Computed values

formula  symmetry  case  functional  theoretical E<sub>gap</sub> [eV]  experiment
CsSr2AsI2  P-6m2  -  rSCAN  0.83  -
trigermanium tetranitride  I-43d, #220  -  HSE06@PBE  2.84  -
CdCu  Amm2, #38  -  PBEsol  0.00  -
gamma-Si3N4  Fd-3m  at 1.5 GPa  HSE06@PBE  4.69  Si3N4 (cubic spinel, Fd-3m) at ambient pressure: band gap 4.8 eV (powder, soft X-ray absorption and emission spectroscopy)
Cs<sub>2</sub>PbO<sub>3</sub>  Cmcm, #63  +3% biaxial strain in the (001) plane  PBEsol  1.50  -
CdHgSSe  P3m1, #156  -1.5% uniaxial strain along [11-20]  LDA  0.00  -
Ga<sub>6</sub>P<sub>2</sub>As<sub>3</sub>Sb  P3m1, #156  -  PBEsol  0.00  -
GeTiO<sub>3</sub>  I4/m, #87  at 0.5 GPa  PBE  1.75  -
AgCuAl  R3m, #160  -  PBE  0.00  -
Na<sub>4</sub>TeO<sub>5</sub>  P-1, #2  +3.6% biaxial strain in the (001) plane  HSE06@PBE  3.67  -
cubic strontium hafnium oxide  Pm-3m, #221  at 2 GPa  GW (G0W0 from PBE)  5.52  SrHfO3 (cubic perovskite, Pm-3m) at ambient pressure: band gap 6.1 eV
silver hydrogen difluoride  R-3m, #166  -  HSE06@PBE  3.70  -
TiSi<sub>3</sub>O<sub>8</sub>  C2/m, #12  -  LDA  1.55  -
SiGe  R3m, #160  -  HSE06  0.99  Si0.5Ge0.5 (alloy, amorphous): optical gap 1.45 eV (film, hydrogenated a-Si,Ge:H, about 50 at.% Ge, glow discharge, Tauc plot)
In<sub>3</sub>Ga<sub>2</sub>BN<sub>6</sub>  P3m1, #156  at 2.5 GPa  PBE  0.19  -
8H-carborundum  P6<sub>3</sub>mc, #186  -1% biaxial strain in the (0001) plane  HSE06@PBE  2.63  unstrained SiC (8H, P63mc): band gap 2.86 eV (indirect, exciton gap)